compound; space group; system; theory; result; expt.
half-Heusler MnRhSb; -; -; SevenNet-0 (machine-learned potential); mean atomic volume 19 Å3/atom; volume = 19.34 Å³/atom (diffraction)
CrAl2; I41/amd; -; PBEsol; compression modulus 118 GPa; -
orthorhombic ZrCoSi₂; Immm; -; r2SCAN; density of electronic states g(E) within roughly 0.4 eV on either side of the Fermi level 0.347 states/eV per atom; -
rhombohedral Y₈CuAs₃Te₄; R3̄m; P replacing Te (P(Te)) (site 1 of 2), 1 out of 8; PBEsol; computed HOMO-LUMO gap 0.000 eV; -